Calculated properties

- inverse spinel magnesium thioindate (No. 74), with r2SCAN cell and atomic positions: B3LYP theoretical band gap E$_{g}$ 2.24 eV
- orthorhombic cadmium monoantimonide (No. 61): vdW-DF-cx mean atomic volume 28.6 Å^3/atom [observed: volume = 28.46 Å³/atom (diffraction)]
- 2H-gallium monosulfide, r2SCAN+rVV10 optimized structure: CAM-B3LYP theoretical direct band gap 5.35 eV [observed: smallest direct gap = 2.83 eV (single crystal, 298 K, peak position, possibly excitonic, reflection peak)]
- SrIn2As2 (P63/mmc): r2SCAN meta-GGA formation energy per atom -0.81 eV atom⁻¹
- FeSb2O4 (P42/mbc): r2SCAN meta-GGA (remark: in its own antiferromagnetic order) net magnetization 0.00 μB per atom
- monoclinic BaGa$_{2}$Ge$_{2}$O$_{8}$ (No. 14): PBE0 mean atomic volume 15.9 Å^3/atom [observed: volume = 15.61 Å³/atom (diffraction)]
- wurtzite indium(III) nitride: r2SCAN meta-GGA cell length a 3.548 Å, c-axis length 5.722 Å [observed: a = 3.53, c = 5.69 Å]
- kesterite-type copper zinc tin sulfide: HSE06+D3 theoretical band gap E$_{g}$ 1.54 eV